{"compound": "Mg4VO5", "space_group": "I4/mmm", "system": "temperature: 300", "method": "r2SCAN+U", "remark": "without scattering by spins", "r2SCAN+U Boltzmann-transport lattice thermal conductivity κl along the highest-κ direction at 300 K [W m⁻¹ K⁻¹]": 36.66, "average lattice thermal conductivity of the isotopically pure crystal at 300 K (BTE, r2SCAN+U) [W m⁻¹ K⁻¹]": 34.22, "r2SCAN+U phonon thermal conductivity in the a direction at 300 K from Boltzmann transport theory [W m⁻¹ K⁻¹]": 36.66, "b-axis κL at 300 K from the phonon BTE with r2SCAN+U [W m⁻¹ K⁻¹]": 36.66, "phonon thermal conductivity in the c direction at 300 K from the BTE with r2SCAN+U force constants [W m⁻¹ K⁻¹]": 23.78}
{"compound": "Sr6Mg23Cd", "space_group": "Fm-3m", "method": "r2SCAN", "ρ [g/cm³]": 2.36, "formation energy with respect to competing phases [meV per atom]": 16, "cohesive energy [eV/atom]": 1.79, "N(EF) [per eV per atom]": 0.51}
{"compound": "Nb2TaK3B6O18", "space_group": "#31", "method": "r2SCAN", "ε_elec from r2SCAN": 3.11}
{"compound": "silicon(IV) sulfide", "space_group": "#122", "method": "HSE06", "volume per atom [A^3/atom]": 26, "observed": "SiS2 (Ibam): volume = 24.65 Å³/atom (diffraction)"}